We ran r2SCAN0 on monoclinic Ca2Hf3O8 (space group C2/m, No. 12) and found that its volume is 14.0 Å³ per atom. We ran r2SCAN meta-GGA on SnV6O12 (space group R-3) and found that its volume is 10.0 Å³ per atom. When tetragonal Ti2Ta3Mo4 (space group I4/mmm, No. 139) is calculated with r2SCAN meta-GGA, the volume is 16.4 Å³ per atom. We ran r2SCAN+rVV10 on orthorhombic Cs2MgH4 (space group Pnma, No. 62) and found that its volume is 22.5 Å³ per atom. In the lab, Cs2MgH4 (Pnma) shows a volume of 23.59 Å³/atom (diffraction). When hexagonal Ru2B3 (space group P63/mmc, No. 194) is calculated with r2SCAN meta-GGA, the volume is 9.3 Å³ per atom. When Ru2B3 (P63/mmc) is measured, the volume is 9.36 Å³/atom (diffraction). We ran r2SCAN meta-GGA on orthorhombic La2Rh5Cu5 (space group Pmmm, No. 47) and found that its volume is 16.3 Å³ per atom. We ran r2SCAN meta-GGA on rhombohedral Sc2AsTe (space group R-3m, No. 166) and found that its volume is 22.9 Å³ per atom. We ran r2SCAN meta-GGA on monoclinic NaLuMgMoO6 (space group P21, No. 4) and found that its volume is 11.2 Å³ per atom. When rhombohedral ScTa4C5 (space group R-3m, No. 166) is calculated with r2SCAN meta-GGA, the volume is 11.3 Å³ per atom. When orthorhombic Na3CuO2 (space group Ibam, No. 72) is calculated with r2SCAN meta-GGA, the volume is 13.3 Å³ per atom. We ran HSE06 hybrid DFT on Tb2Ti2O5S2 (space group I4/mmm) and found that its volume is 14.8 Å³ per atom. As measured, it has a volume of 14.89 Å³/atom (diffraction). We ran r2SCAN+rVV10 on KPb4S5 (space group I4/m) and found that its volume is 26.0 Å³ per atom. When alpha-BeSO4 is calculated with r2SCAN meta-GGA, the volume is 11.6 Å³ per atom. As measured, BeSO4 (I-4) has a volume of 11.59 Å³/atom (diffraction). When geikielite (MgTiO3) is calculated with r2SCAN meta-GGA, the volume is 10.2 Å³ per atom. In the lab, it shows a volume of 10.26 Å³/atom (diffraction). When monoclinic Na2ZnGeO4 (space group Pc, No. 7) is calculated with HSE06 hybrid DFT, the volume is 13.4 Å³ per atom. In the lab, it shows a volume of 13.26 Å³/atom (diffraction). When CrAs (space group P63/mmc) is calculated with r2SCAN meta-GGA, the volume is 16.7 Å³ per atom. Measurements on CrAs (Pnma) find a volume of 15.57 Å³/atom (diffraction). We ran r2SCAN meta-GGA on LaNi3Si2 (space group P63/mmc) and found that its volume is 15.4 Å³ per atom. When monoclinic Mn4Fe2Ga3 (space group C2/m, No. 12) is calculated with r2SCAN meta-GGA, the volume is 13.1 Å³ per atom. When Ni8Ru (space group I4/mmm) is calculated with DFT-LDA, the volume is 10.4 Å³ per atom. We ran r2SCAN meta-GGA on rhombohedral Mg6Al7 (space group R-3m, No. 166) and found that its volume is 19.0 Å³ per atom. We ran r2SCAN+U on monoclinic Ca3Ni2Ge3O12 (space group C2/c, No. 15) and found that its volume is 11.4 Å³ per atom. When hexagonal Ca2Sn3O8 (space group P63mc, No. 186) is calculated with r2SCAN meta-GGA, the volume is 14.2 Å³ per atom. We ran r2SCAN meta-GGA on Hf3W2MoB4 (space group Amm2) and found that its volume is 12.8 Å³ per atom. We ran r2SCAN meta-GGA on tetragonal Ac2HgO2 (space group I4/mmm, No. 139) and found that its volume is 24.9 Å³ per atom. We ran r2SCAN meta-GGA on tetragonal Mo5Se4 (space group I4/m, No. 87) (non-spin-polarized) and found that its volume is 19.0 Å³ per atom. When Zr6ReBi2 (space group P-62m) is calculated with DFT (PBEsol), the volume is 22.1 Å³ per atom. When orthorhombic Ga5As3Se3 (space group Pmm2, No. 25) is calculated with r2SCAN meta-GGA, the volume is 24.0 Å³ per atom. When monoclinic Tl2HfSeS2 (space group P21/m, No. 11) is calculated with r2SCAN+rVV10, the volume is 25.9 Å³ per atom. We ran HSE06 hybrid DFT on ilmenite-type LiAsO3 and found that its volume is 9.5 Å³ per atom. As measured, it has a volume of 9.48 Å³/atom (diffraction). We ran r2SCAN meta-GGA on orthorhombic LiGdO2 (space group Pnma, No. 62) and found that its volume is 12.9 Å³ per atom. When hexagonal SrCuAs (space group P63/mmc, No. 194) is calculated with HSE06 hybrid DFT, the volume is 22.6 Å³ per atom. When NiAs-type IrSb is calculated with DFT (PBEsol), the volume is 19.3 Å³ per atom.